First-principles data

[DFT (PBEsol)] lithium magnesium bismuth arsenide Li2Mg2BiAs (space group Pmm2, no. 25), superlattice with 3/3 periodicity: formation enthalpy = -0.52 eV atom⁻¹
[r2SCAN+rVV10] SnBiSbTe4, isolated sheet (remark: doubtful: it includes the strain energy of another functional's geometry): formation enthalpy = -0.17 eV atom⁻¹
[DFT (PBE)] MoWO6 (space group P21/m), 2 + 2 superlattice: average bond length from W to its 5 closest atoms = 1.875 Å, average bond length from Mo to its 5 closest atoms = 1.865 Å
[DFT (PBE)] AgNi2In (space group P4/mmm): calculated electronic band gap = 0.00 eV
[mBJ] magnesium zinc oxide MgZnO2 (space group P-4m2, no. 115): calculated electronic band gap = 3.88 eV [expt.: MgZnO2 (alloy, P63mc): band gap = 4.5 eV (film)]
[PBE+D3(BJ)] niobium(IV) sulfide, isolated sheet, double layer, interlayer rotation 180°, S–S eclipsed across the interface: lattice parameter a = 3.306 Å, mean nearest-neighbour distance = 2.467 Å, thickness excluding van der Waals radii = 9.529 Å, interlayer separation d (center to center) = 6.391 Å
[PBE+D3(BJ)] NbWS2Te2 (space group R3m, no. 160), superlattice with 2/2 periodicity: D_calc = 7.896 g/cc, mean nearest-neighbour distance = 2.547 Å, lattice parameter a = 3.395 Å, unit-cell parameter c = 75.35 Å, average bond length from W to its 6 closest atoms = 2.583 Å, average bond length from Nb to its 6 closest atoms = 2.617 Å
[DFT (PBEsol)] calcite-type zinc(II) carbonate: formation enthalpy = -1.50 eV atom⁻¹ [expt.: formation enthalpy = -816 kJ/mol (trigonal)]
[HSE06@PBE] InGaSSe, sheet, two layers, turned 180°, Se over Ga: calculated Eg^dir = 1.979 eV
[DFT (PBE)] aluminum gallium phosphide AlGaP2 (space group P-4m2, no. 115), superlattice with 3/3 periodicity: volume per atom = 20.9 Å³ per atom
[DFT (PBEsol)] LaScTaNbO8 (space group Cm), 1 + 1 superlattice (remark: doubtful): average electron effective mass = 1.56 m0
[PET-OMat-S (machine-learned potential)] FeCoB2 (space group Pmn21): formation enthalpy = -0.36 eV atom⁻¹